DFT results

compound	space group	case	measured	functional	remark	result
Ga1 Zn1 Zr1	C2/m	-	-	DFT-PBEsol	-	formation energy per atom -0.5 eV/atom
Al1 Au6 Pd1	I4/mmm	-	-	EAM (force field)	-	C44 44.46 GPa; polycrystalline Poisson's ratio ν (Hill average) 0.410; longitudinal sound velocity vl (polycrystalline) 3.440 km s⁻¹; transverse sound velocity vt of the polycrystalline aggregate 1.346 km s⁻¹; θD from the mean sound velocity 177.7 K
hexagonal gallium sesquisulfide	-	(112̄0) biaxial strain, ε = -1%	unstrained Ga2S3 (monoclinic, Cc): band gap 3.05 eV (single crystal, 300 K, thermoreflectance)	DFT (LDA)	-	theoretical minimum direct energy gap 1.685 eV
Ag3TaTe4	P-43m	-	-	PET-OMat-S (machine-learned potential)	-	bulk modulus 17 GPa
Co1 Mn4 Pd1	P4/mmm	-	-	DFT-PBEsol	doubtful	density of states within about 0.2 eV of the Fermi energy 0.819 states/eV per atom; spin polarisation near the Fermi level 18.80 %; highest spin magnetic moment among all atomic sites 2.890 Bohr magnetons
Nb2 Pd1 Pt1	I4/mmm	-	-	DFT-r2SCAN	-	formation energy per atom -0.5 eV/atom
Ta1 Ti2 W2	I4/mmm	lattice parameters set to TaW₂Mo₂ values	-	DFT-PBEsol	-	resistivity ρ at 300 K 34 micro-ohm cm
magnesium dioxide (MgO₂)	Cmcm	-	-	DFT-HSE06	-	cell volume per atom 10 A^3/atom
yavapaiite-type SrGeP₂O₈	C2/m	-0.5% axial strain in the [010] direction	-	DFT-r2SCAN	-	longest Ge bond length in the first coordination shell 1.889 Å; mean lateral strain ε_lat 0.189 %
Fe4 Si3 Ti1	P4/mmm	-	-	r2SCAN-L	-	formation energy per atom -0.5 eV/atom
Be3CdSeTe3	R3m	-	-	AM05	-	theoretical minimum direct energy gap 0.947 eV
Li1 Ni1 Rh1 Ta1	I4̄m2	lattice parameters set to TaRhNiCu values	-	DFT-r2SCAN	-	density of states within about 0.2 eV of the Fermi energy 0.516 states/eV per atom; average band velocity magnitude at EF 4.517 10⁵ m/s; highest spin magnetic moment among all atomic sites 0.000 Bohr magnetons
O5 P1 Ta1	P4/nmm	P = 20 GPa	-	HSE12s	-	theoretical minimum direct energy gap 6.370 eV
Fe2 Ta1 Zr1	P4/mmm	-	-	DFT-PBEsol	-	net magnetization 0.2 μ_B/atom
Li2 Mg1 Se4 Si1	Pmn2₁	-	-	DFT-PBEsol	-	cell volume per atom 23 A^3/atom
HfVSe2Te2	P2/m	on the lattice of HfZrSe2Te2	-	LAK	-	net magnetization 0.2 μ_B/atom
Mo1 Sb1 Si1	I4mm	-	-	RPA@r2SCAN	-	formation energy per atom 0.1 eV/atom
Al1 Cl2 Ga1 O2	Pmm2	lattice parameters set to AlInO₂Cl₂ values	-	HSE06+D3	-	⟨dNN⟩ 2.092 Å; average of the 6 shortest interatomic distances from the Ga site 2.135 Å
double perovskite Ba₂YSbO₆	-	-	static permittivity 25 (cubic)	DFT-PBEsol	-	static dielectric constant 26
Al9 Nb2 W1	Fmmm	-	-	DFT-HSE06	-	density of states within about 0.4 eV of the Fermi energy 0.263 states/eV per atom
Li2 Mg1 Se4 Ti1	I4̄	-	-	SevenNet-l3i5 (machine-learned potential)	-	lowest zone-center optical phonon frequency (negative if imaginary) 56.72 cm^-1
SnBi4S7	P-3m1	-	-	vdW-DF2	-	theoretical minimum direct energy gap 0.697 eV
Au2In2SeS3	Cm	-	-	DFT-r2SCAN	-	lowest zone-center optical phonon frequency (negative if imaginary) 45.69 cm^-1
C4 Ge1 Si3 Sn2	R3m	-	-	DFT-PBEsol	-	C33 329.4 GPa; C44 72.07 GPa; polycrystalline Poisson's ratio ν (Hill average) 0.257; empirically estimated Vickers hardness 12.10 GPa; longitudinal sound velocity vl (polycrystalline) 6.924 km s⁻¹; transverse sound velocity vt of the polycrystalline aggregate 3.960 km s⁻¹